Simulation summary

CS2 (P42/mnm) / HSE12s / theoretical energy band gap 3.8 eV
YNbS4 (C2/c) / PBE0 / theoretical energy band gap 1.6 eV
HgZn3Se3Te (R3m) / DFT-HSE06 / theoretical energy band gap 1.1 eV
Fr2PdH4 (I4/mmm) / DFT-PBEsol / theoretical energy band gap 2.2 eV
Ni3S (C2/m), under an applied pressure of 15 GPa / PBEsol+DMFT / theoretical energy band gap 0.0 eV
AlCuF6 (R-3) / DFT-HSE06 / theoretical energy band gap 3.6 eV
Sn2CdO2I2 (C2/m) / r²SCAN+rVV10 / theoretical energy band gap 1.9 eV
ordered InTe0.25S0.75 (C2/m), Cm atomic arrangement with 50% mixed pairs / B3LYP / theoretical energy band gap 2.0 eV
C8H20Cu2I2N4S4 (P-1), at 1 GPa / HSE06+D3(BJ) (remark: doubtful: the cell may not be fully relaxed) / theoretical energy band gap 3.2 eV
Hf4Co2NiPt (Pm), at 20 GPa / DFT-r2SCAN / theoretical energy band gap 0.0 eV
HfSe3 (Cmcm), at 1 GPa / rev-vdW-DF2 / theoretical energy band gap 0.0 eV [experimental value: HfSe3 (P21/m) at ambient pressure: band gap 1.02 eV]
C2H12Tl2N2 (P21/c) / B3PW91 / theoretical energy band gap 5.1 eV
CO2 phase I, under an applied pressure of 1.5 GPa / GW (G0W0 from PBE) / theoretical energy band gap 10.6 eV
TiVIr6 (P-6m2), at 10 GPa / HSEsol / theoretical energy band gap 0.0 eV
La2YScO6 (P21/c), +1.6% biaxial strain parallel to (001) / HSEsol / theoretical energy band gap 5.9 eV
TiMo5 (Cmmm), cell parameters taken from HfMo5 / HSEsol+SOC / theoretical energy band gap 0.0 eV
ordered Cd0.6Hg0.4Se (R3m) / DFT-PBEsol / theoretical energy band gap 0.0 eV
V3N (P-6m2) / DFT (LDA) / theoretical energy band gap 0.0 eV [experimental value: V3N (phase not stated): band gap 0 eV (metallic, no gap)]
Cd2Al3GaS8 (C2) / mBEEF / theoretical energy band gap 3.5 eV
Nb3Si5C8 (P3m1), +2.4% [1-100] uniaxial strain / DFT-PBEsol / theoretical energy band gap 0.0 eV
Ti4GaSn (P-6m2), -0.5% biaxial strain parallel to (0001) / AM05 / theoretical energy band gap 0.0 eV
wurtzite-stannite Cu2ZnSnS4, +1.2% biaxial strain parallel to (010) / DFT-HSE06 / theoretical energy band gap 1.4 eV
LaScO2Se (Cmcm) / HSEsol / theoretical energy band gap 3.0 eV
ordered LuSe0.8S0.2 (I4/mmm) / OFR2 / theoretical energy band gap 0.0 eV